* Ca2PbSn5 (space group Pmmm, orthorhombic): PET-MAD-S 1.6 (machine-learned potential) ΔHf -0.36 eV/atom
* Ba2NbO6Pb (space group P4/mmm, tetragonal): PBEsol ΔHf -2.41 eV/atom
* AgBiCl6CsRb (space group F-43m, cubic): LDA (remark: doubtful: it includes the strain energy of another functional's geometry) ΔHf -1.47 eV/atom
* AlAs4In4P (space group Cm, monoclinic): SevenNet-l3i5 (machine-learned potential) ΔHf -0.29 eV/atom
* NbO8TiV2 (space group Pmmm, orthorhombic): LDA (remark: doubtful: it includes the strain energy of another functional's geometry) ΔHf -3.01 eV/atom
* CuAu-ordered In0.5Ga0.5P (space group P-4m2, tetragonal): PBEsol ΔHf -0.29 eV/atom
* ZnSn2O3 (space group P4/nmm): PBE (remark: doubtful: it includes the strain energy of another functional's geometry) ΔHf -1.19 eV/atom
* AlAs2In2Sb (space group Imm2, orthorhombic): PBE+D3 ΔHf -0.22 eV/atom
* tetragonal WO3 (space group P4/ncc): r2SCAN ΔHf -2.31 eV/atom [observed: WO3 (P21/c): formation enthalpy -201.45 kcal/mol (298 K, yellow form)]
* Zr2TiSnS8 (space group P2/m): PBE+D3(BJ) ΔHf -1.27 eV/atom
* B3GaN2Sb2 (space group Cm, monoclinic): PBE+D3(BJ) ΔHf 0.03 eV/atom
* α-trisilicon tetranitride: PBEsol ΔHf -1.26 eV/atom [observed: formation enthalpy -828.7 kJ/mol (powder, 298.15 K, fluorine combustion calorimetry)]